Simulation summary

r2SCAN meta-GGA run on monoclinic yttrium niobate (P21/c) finished: computed energy gap = 2.52 eV [experiment: YNbO4 (monoclinic fergusonite, C2/c): band gap = 4.55 eV (powder, UV-vis diffuse reflectance)]
DFT (PBE) run on wurtzite AlN (P63mc) finished: computed energy gap = 4.36 eV [experiment: band gap = 6.2 eV (wurtzite, 300 K, direct)]
HSE06@PBE run on SnSi4Ge5 (I-4) finished: computed energy gap = 1.08 eV
PBE0@PBE run on rhombohedral Li2NbBiO6 (R3) finished: computed energy gap = 3.64 eV
WC run on orthorhombic GaInPSb (Pmm2), biaxial ε_∥ = +2%, (001) plane finished: computed energy gap = 0.00 eV
DFT (PBEsol) run on HfTaSe4, sheet, -2% uniaxial strain in its plane, at right angles to a shortest lattice vector finished: computed energy gap = 0.00 eV
DFT (PBEsol) run on NiSi3P4 (I-42m), +1.5% biaxial strain in the (110) plane, other dimensions held finished: computed energy gap = 0.26 eV
DFT-LDA run on orthorhombic dicobalt carbide (Pnnm), shear strain of +1.5% between the [001] and [010] directions finished: computed energy gap = 0.00 eV